Simulation summary

Compound	Space group	Theory	Result	experimental value
Cs2Ag2TiS4	P4_2/mcm, no. 132	SCAN	lattice parameter along the a axis 6.026 angstrom; cell parameter along the c axis 13.745 angstrom	a = 6.024, c = 13.566 Å (153 K, diffraction)
grossular (Ca3Al2Si3O12)	-	AM05	lattice parameter along the a axis 11.863 angstrom	a = 11.844 Å (205 K, diffraction)
Li3NiCoMnO6	C2, no. 5	BLYP	lattice parameter along the a axis 5.056 angstrom; lattice constant b 8.755 angstrom; cell parameter along the c axis 5.090 angstrom; unit cell parameter beta 109.44 degrees	-
CsErZnTe3	Cmcm	HSE06	lattice parameter along the a axis 4.404 angstrom; lattice constant b 17.211 angstrom; cell parameter along the c axis 11.631 angstrom	a = 4.36, b = 16.706, c = 11.534 Å (153 K, diffraction, on the paper's own axes)
ScCu2	I4/mmm, no. 139	MS2	lattice parameter along the a axis 3.258 angstrom; cell parameter along the c axis 8.330 angstrom	-
Cs2TlAgBr6	Fm-3m	HSE06	lattice parameter along the a axis 11.228 angstrom	a = 11.08 Å
Sm4GaSbS9	Aea2, no. 41	vdW-DF-cx	lattice parameter along the a axis 13.595 angstrom; lattice constant b 13.881 angstrom; cell parameter along the c axis 14.110 angstrom	a = 13.64, b = 13.983, c = 14.166 Å (293 K, diffraction, on the paper's own axes)
sulvanite (Cu3VS4)	-	B3LYP	lattice parameter along the a axis 5.567 angstrom	a = 5.37 Å
Na3Sn2ClF6	R-3c, no. 167	PBE0	lattice parameter along the a axis 5.776 angstrom; cell parameter along the c axis 44.043 angstrom	a = 5.741, c = 43.503 Å (296 K, X-ray diffraction)
molybdite (MoO3)	-	HSEsol	lattice parameter along the a axis 15.383 angstrom; lattice constant b 3.648 angstrom; cell parameter along the c axis 3.856 angstrom	a = 13.856, b = 3.698, c = 3.962 Å (diffraction, on the paper's own axes)
zircon-type ScPO4	I41/amd	HSE06	lattice parameter along the a axis 6.601 angstrom; cell parameter along the c axis 5.777 angstrom	a = 6.571, c = 5.789 Å (xenotime (zircon-type) tetragonal, 300 K, powder XRD)
cubic FeS2	-	MS2	lattice parameter along the a axis 5.429 angstrom	a = 5.405 Å (pyrite)
spinel Ag2MoO4	-	PBE	lattice parameter along the a axis 9.431 angstrom	a = 9.26 Å (spinel)
NaV2O4	C2/c, no. 15	r²SCAN0	lattice parameter along the a axis 11.700 angstrom; lattice constant b 5.790 angstrom; cell parameter along the c axis 5.024 angstrom; unit cell parameter beta 107.55 degrees	-
TmNi2B2C	I4/mmm, no. 139	HSE06+D3	lattice parameter along the a axis 3.459 angstrom; cell parameter along the c axis 10.120 angstrom	a = 3.487, c = 10.586 Å (295 K, neutron diffraction)
α-Pt2Si	-	optB88-vdW	lattice parameter along the a axis 3.973 angstrom; cell parameter along the c axis 6.045 angstrom	a = 3.933, c = 5.91 Å (α, ZrH2 type, at 34 at.% Si)
D022 TiAl3	-	SCAN	lattice parameter along the a axis 3.819 angstrom; cell parameter along the c axis 8.562 angstrom	a = 3.854, c = 8.584 Å (DO22, powder diffraction)
NaBaP3O9	P2_12_12_1, no. 19	r²SCAN+D3	lattice parameter along the a axis 5.709 angstrom; lattice constant b 11.028 angstrom; cell parameter along the c axis 12.240 angstrom	a = 5.785, b = 11.055, c = 12.278 Å (diffraction, on the paper's own axes)
tetragonal Ru2Ge3	-	r2SCAN	lattice parameter along the a axis 5.748 angstrom; cell parameter along the c axis 9.303 angstrom	a = 5.67, c = 9.184 Å (diffraction)
Lu5In3	P6_3/mcm, no. 193	r²SCAN+D3	lattice parameter along the a axis 8.778 angstrom; cell parameter along the c axis 6.325 angstrom	-
A15 V3Si	Pm-3n, no. 223	RPBE	lattice parameter along the a axis 4.734 angstrom	a = 4.712 Å
VCo3	P6_3/mmc, no. 194	revPBE	lattice parameter along the a axis 5.002 angstrom; cell parameter along the c axis 12.192 angstrom	a = 5.032, c = 12.27 Å (diffraction)
UO	Fm-3m	AM05	lattice parameter along the a axis 4.784 angstrom	a = 4.91 Å (rock salt, sample also contained U)
L21-Ni2TiAl	-	r²SCAN+rVV10	lattice parameter along the a axis 5.832 angstrom	a = 5.87 Å
Y2Fe14B	P4_2/mnm, no. 136	PBE0	lattice parameter along the a axis 8.849 angstrom; cell parameter along the c axis 12.215 angstrom	a = 8.757, c = 12.026 Å (tetragonal)
MoOCl2	C2/m	PBEsol	lattice parameter along the a axis 13.692 angstrom; lattice constant b 3.753 angstrom; cell parameter along the c axis 6.463 angstrom; unit cell parameter beta 105.12 degrees	a = 12.721, b = 3.755, c = 6.524 Å (monoclinic NbOCl2-type layered, on the paper's own axes)
K2CuNbS4	Fddd, no. 70	PBEsol	lattice parameter along the a axis 5.491 angstrom; lattice constant b 12.991 angstrom; cell parameter along the c axis 22.871 angstrom	a = 5.585, b = 13.132, c = 23.126 Å (diffraction, on the paper's own axes)
CsYCdSe3	Cmcm, no. 63	r²SCAN+D4	lattice parameter along the a axis 4.260 angstrom; lattice constant b 15.969 angstrom; cell parameter along the c axis 11.125 angstrom	a = 4.239, b = 15.819, c = 11.064 Å (153 K, diffraction, on the paper's own axes)
spinel LiTi2O4	-	optB88-vdW	lattice parameter along the a axis 8.408 angstrom	a = 8.405 Å (spinel, powder X-ray diffraction)
CsYZnSe3	Cmcm, no. 63	r²SCANh	lattice parameter along the a axis 4.156 angstrom; lattice constant b 16.047 angstrom; cell parameter along the c axis 10.979 angstrom	a = 4.141, b = 15.815, c = 10.928 Å (153 K, diffraction, on the paper's own axes)
Co3O4	Fd-3m	HSEsol	lattice parameter along the a axis 7.978 angstrom	a = 8.09 Å (H1_1 (spinel type), diffraction)
haydeeite (Cu3Mg(OH)6Cl2)	-	MS2	lattice parameter along the a axis 6.231 angstrom; cell parameter along the c axis 5.796 angstrom	a = 6.273, c = 5.747 Å (293 K, diffraction)